Calculations on the point defect Sb_Mo (5-fold site) in Mo₂TlO₂Cl₇ [P1̄, no. 2] (1 in 8) with DFT-r2SCAN (remark: doubtful: it includes the strain energy of another functional's geometry) yield a substitution energy of 3.9 eV.

With DFT-PBEsol, we obtain for ScZr7 [Immm] a calculated band gap of 0.0 eV.

With DFT-r2SCAN, we obtain for a neutral I-on-Mg antisite (site 1 of 2) in Mg2AgO6I [R3] (40-atom cell) an average nearest-neighbor outward relaxation at the defect site of -0.034 Å and a largest host-atom relaxation distance of 0.751 Å.

With AM05, we obtain for the point defect Oᵢ⁰ in PtTi [P4/mmm, no. 123] (32-atom cell) a D(E) averaged from about 0.4 eV below to about 0.4 eV above E_F of 0.955 states/eV per atom.

Calculations on Ga substituting for Al (4-fold site) in Ca2Al2O5 [Fmmm] (1 in 8) with DFT-r2SCAN yield an a-axis length of 7.450 Å, a lattice constant b of 7.605 Å, a c-axis lattice parameter of 14.52 Å, a mean dopant–neighbour distance over the 4 closest atoms of 1.860 Å and a change in average atomic volume of 0.485 %.

Calculations on PdNi₅Co₆Fe₄ [P1, no. 1] with MACE-MPA-0 (machine-learned potential) yield a bulk modulus B of 176 GPa.

With DFT (LDA), we obtain for the point defect Sn_In (site 2 of 2) in Al₃In₃B₂N₈ [Cmm2, no. 35] (1 in 6) (remark: doubtful) a M_tot per cell of 0.496 μ_B and a maximum spin magnetic moment on a single atom of 0.063 μ_B.

With TASK, we obtain for the point defect Ag_Ni in Al₃Ni₂Rh [P4/mmm, no. 123] (1 in 8) a D(E) averaged from about 0.4 eV below to about 0.4 eV above E_F of 0.348 states/eV per atom.

With optB88-vdW, we obtain for Al₂Ti₂Hf [P4/mbm, no. 127] a D(E) averaged from about 0.2 eV below to about 0.2 eV above E_F of 1.039 states/eV per atom.

With OFR2, we obtain for AlZnRhIr [F4̄3m, no. 216] (remark: doubtful: it includes the strain energy of another functional's geometry) an enthalpy of formation of -0.7 eV/atom.

Calculations on K2NiF4-type SnBa₂O₄ with DFT-HSE06 yield a mean atomic volume of 16 Å^3/atom. In the lab, SnBa2O4 (I4/mmm) shows a volume of 16.17 Å³/atom (diffraction).

Calculations on In₃CuRh₂La₃ [P6̄2m, no. 189] with PET-OMAD-S (machine-learned potential) yield an elastic modulus C44 of 42.86 GPa, a polycrystalline Poisson's ratio ν (Hill average) of 0.369, a longitudinal sound velocity v_l (polycrystalline) of 3.516 km s⁻¹, a v_t (polycrystal) of 1.603 km s⁻¹ and an elastic Debye temperature θ_D of 191.0 K.

With DFT-r2SCAN, we obtain for the point defect Te_Se (site 2 of 2) in Hg₄S₃Se [P3m1, no. 156] (1 in 6) a substitution energy of 0.3 eV.

With r2SCAN+D3(BJ)-ATM, we obtain for the point defect V_N⁰ (site 2 of 4) in GaIn₆ScN₈ [C2/m, no. 12] (32-atom cell, from the pure elements) (remark: doubtful: it includes the strain energy of another functional's geometry) a defect formation energy of 2.0 eV.

With optPBE-vdW, we obtain for Hg2Zn8S2Te5Se3 [C2] an enthalpy of formation of -0.5 eV/atom.

Calculations on a sheet of SnSe [P21/m] (4 layers) with DFT-PBEsol (remark: doubtful: the cells may differ in a second way, such as a distortion that only some of them made, so their differences needn't come from the stated change) yield a calculated E_g^dir of 0.786 eV. In experiments on bulk SnSe (orthorhombic (GeS-type, Pnma)), the smallest direct gap is 1.07 eV (single crystal, 20 K, photoreflectance).

With mBEEF, we obtain for the point defect Na_Zr in Zn₂ZrHf [P4/mmm, no. 123] (1 in 8) (remark: doubtful: it includes the strain energy of another functional's geometry) a substitution energy of 1.7 eV.

Calculations on Sn₂Rh₃Y [P6mm, no. 183] with DFT-HSE06 yield a D(E) averaged from about 0.4 eV below to about 0.4 eV above E_F of 0.237 states/eV per atom.

Calculations on CuNaF₃ [Pnma, no. 62] with DFT-PBEsol (remark: doubtful: it relaxed to a cell whose proportions differ from the given one's by over 8%) yield a minimum optical phonon frequency ω_min at the Γ point (imaginary modes negative) of 77.21 1/cm.

Calculations on the (101) surface plane of Ru₅Ti₄Ge [P4/mmm, no. 123] (6.0 Å film) with DFT-r2SCAN yield a surface energy per unit area of 2.9 J/m^2.

Calculations on Co₄NiMn₅ [P4/mmm, no. 123] with PET-OMat-S (machine-learned potential) yield a mean atomic volume of 12 Å^3/atom.

Calculations on Sn₆GeSi₉ [Cm, no. 8] with HSEsol yield a calculated energy of the lowest unoccupied state relative to the highest occupied state of 0.133 eV.

Calculations on the (100) surface of Hf2In5 [P4/mbm] (5.1 Å film) with TASK yield a D(E) averaged from about 0.2 eV below to about 0.2 eV above E_F of 0.560 states/eV per atom.

With r2SCAN+rVV10, we obtain for the (101) surface plane of Ga₄CuAg [P4/mmm, no. 123] (13.7 Å film) (remark: doubtful: the cells may differ in a second way, such as a distortion that only some of them made, so their differences needn't come from the stated change) a WF of 4.4 eV.

With MACE-MPA-0 (machine-learned potential), we obtain for Al2NP [R3m] a G_H of 53.12 GPa, an aggregate Young's modulus Y (VRH) of 137.8 GPa, an elastic modulus C11 of 174.6 GPa, an elastic modulus C12 of 76.65 GPa, an elastic modulus C13 of 67.10 GPa and an elastic modulus C33 of 262.1 GPa.

Calculations on the point defect Nbᵢ⁰ in Nb₂AlScO₈ [Cm, no. 8] (36-atom cell, from the pure elements) with DFT-PBEsol yield a defect formation energy of 2.5 eV.

Calculations on PtNi₃O₈ [P3̄m1, no. 164] with r2SCAN+rVV10 yield a mixing enthalpy with respect to P3̄m1 NiO₂ and P3̄m1 PtO₂ of 24.04 meV per atom.

Calculations on the (112̄0) surface plane of ScKSe₂ [R3m, no. 160] (13.8 Å film) with mBEEF yield a calculated band gap of 2.0 eV.

With MS-PBEl, we obtain for the point defect V_Pt⁰ (9-fold site) in Pt₃CaP [C2/m, no. 12] (30-atom cell) a D(E) averaged from about 0.4 eV below to about 0.4 eV above E_F of 0.375 states/eV per atom.

With DFT-r2SCAN, we obtain for Sr3CaAu2P2 [Cm] an elastic Debye temperature θ_D of 190.5 K.

With r2SCAN+SOC, we obtain for NbTi₂CN₂ [I4mm, no. 107] an enthalpy of formation of -1.4 eV/atom.

With vdW-DF2, we obtain for the point defect Zn_Cr in Cr₂MgTe₄ [I4₁/amd, no. 141] (1 in 8) (remark: doubtful: the moment doesn't fit the electron count, so bands are partly filled on this k-mesh) a M_tot per cell of 20.45 μ_B and a maximum spin magnetic moment on a single atom of 2.933 μ_B.